Calculated properties

At the DFT-LDA level, the (010) surface of NbWB2 in Amm2 (8.0 Å film) shows a density of states within about 0.2 eV of the Fermi level of 0.632 states/eV per atom.

At the PET-OMat-S (machine-learned potential) level, NaAuTe in P6$_3$/mmc shows a volume of 27.9 Å³/atom. Experiment gives NaAuTe (P63/mmc) a volume of 25.54 Å³/atom (diffraction).